crystal, symmetry, case, expt., functional, remark, result
hexagonal scandium telluride (ScTe), No. 194, -, -, DFT (PBEsol), -, electronic DOS in a window of about ±0.2 eV centered on the Fermi energy 0.543 states/eV per atom
monoclinic ZrNi3Ge2Si2, No. 6, applied [010]–[100] shear of +1.8%, -, DFT (PBEsol), -, electronic DOS in a window of about ±0.2 eV centered on the Fermi energy 0.424 states/eV per atom; energy difference ΔE with respect to the unstrained lattice 0.847 meV per atom; shear stress σs 1.104 GPa
tetragonal Au12InSn2 intermetallic, No. 87, -, -, DFT (r2SCAN), -, density 16.24 g cm⁻³; ⟨dNN⟩ 2.931 Å; a 6.673 Å; average nearest-neighbor distance at the 12-coordinate Au site 2.969 Å
Zn2SiO4-V, No. 74, (100) plane strained biaxially by -3.6%, unstrained Zn2SiO4 (Imma): volume = 9.90 Å³/atom (diffraction), rigid-ion Morse (force field), -, atomic volume 9.1 A^3/atom
tetragonal Li2KICl2, No. 121, constrained to the Li2TlICl2 lattice, -, MS2, -, calculated band gap 5.11 eV
tetragonal Ir3Co intermetallic, No. 139, under uniaxial strain of +1% in the [001] direction, -, DFT (r2SCAN), -, electronic DOS in a window of about ±0.2 eV centered on the Fermi energy 0.762 states/eV per atom; mean Fermi velocity ⟨vF⟩ 4.787 10⁵ m/s; DOS spin polarization near EF -16.33 %; largest atomic spin magnetic moment 2.067 Bohr magnetons
C11H15CuCl2N2O2, P1, at 4 GPa, -, DFT-LDA, -, calculated smallest direct gap 0.590 eV
orthorhombic silver gold sulfide (AgAuS), No. 46, -, -, vdW-DF-cx, doubtful: the gap is so narrow that the bands may be crossed or inverted, calculated band gap 0.03 eV
SnZn5Se5Te, P3m1, -, -, optB88-vdW, -, electronic DOS in a window of about ±0.4 eV centered on the Fermi energy 0.196 states/eV per atom
orthorhombic ordered Sn0.75Ge0.25O2, No. 71, (001) plane strained biaxially by -1.6%, -, MACE-MPA-0 (machine-learned potential), -, energy difference ΔE with respect to the unstrained lattice 9.949 meV per atom; direction-averaged in-plane stress σip (positive for tension) -8.737 GPa
orthorhombic Au4Mg3 intermetallic, No. 71, -, -, DFT (PBEsol), -, atomic volume 17.3 A^3/atom
tetragonal calcium gallium oxide (Ca3Ga2O6), No. 139, under uniaxial strain of -2% in the [100] direction, -, PET-OMat-S (machine-learned potential), -, "energy difference ΔE with respect to the unstrained lattice 0.416 meV per atom; uniaxial stress (+ tensile, − compressive) -0.533 GPa"
rhombohedral cesium indium bismuth iodide (Cs2InBiI6), No. 146, -, -, mTASK, -, electron effective mass m* 0.16 m₀
orthorhombic scandium manganese germanide (ScMnGe), No. 62, -, -, optPBE-vdW, not the ground state, electronic DOS in a window of about ±0.4 eV centered on the Fermi energy 0.953 states/eV per atom; DOS spin polarization near EF -20.66 %; largest atomic spin magnetic moment 2.473 Bohr magnetons; E − E(P-62m) 30.51 meV per atom
monoclinic chromium niobium nitride (CrNbN2), No. 8, -, -, TM, -, net magnetization 0.00 μB/atom
tetragonal Ti2SiSbTe2, No. 115, -, -, HSE06+D3(BJ), -, formation enthalpy -0.66 eV/atom
cubic RuPd3 intermetallic, No. 221, -, -, DFT (PBEsol), -, electronic DOS in a window of about ±0.2 eV centered on the Fermi energy 1.532 states/eV per atom; G_Hill 99.03 GPa; E_Hill 260.9 GPa; elastic tensor component C11 321.7 GPa; elastic tensor component C12 195.9 GPa; elastic tensor component C44 134.3 GPa
orthorhombic barium silver manganese oxide (BaAg2MnO4), No. 23, -, -, DFT (r2SCAN), -, atomic volume 15.1 A^3/atom
tetragonal Zr2MnCd intermetallic, No. 123, at 7.5 gigapascals, -, hybrid DFT (HSE06), -, electronic DOS in a window of about ±0.2 eV centered on the Fermi energy 0.664 states/eV per atom; mean Fermi velocity ⟨vF⟩ 3.399 10⁵ m/s
NbSn3S2Se6, P2/m, -1% uniaxial strain along [001], -, r2SCAN+rVV10, -, "electronic DOS in a window of about ±0.4 eV centered on the Fermi energy 0.225 states/eV per atom; energy difference ΔE with respect to the unstrained lattice 0.874 meV per atom; uniaxial stress (+ tensile, − compressive) -1.076 GPa"
trigonal Hf4Si2CN, No. 164, -, -, DFT (PBEsol), -, formation enthalpy -1.05 eV/atom
LiTiIrSi, F-43m, -, -, DFT-LDA, -, atomic volume 12.7 A^3/atom
monoclinic rhodium copper fluoride (RhCuF6), No. 8, -, -, OFR2, doubtful: it includes the strain energy of another functional's geometry, "E_rel (reference: C2/m ordering, 100% unlike pairs) 30.35 meV per atom"
trigonal ordered Mg0.5Hg0.5S0.25Se0.75, No. 156, -, -, DFT (r2SCAN), -, elastic tensor component C13 36.59 GPa; elastic tensor component C33 83.60 GPa; elastic tensor component C44 13.21 GPa; Poisson's ratio (Voigt–Reuss–Hill average) 0.364; polycrystalline longitudinal sound velocity 3.625 km/s; polycrystalline transverse sound velocity 1.677 km/s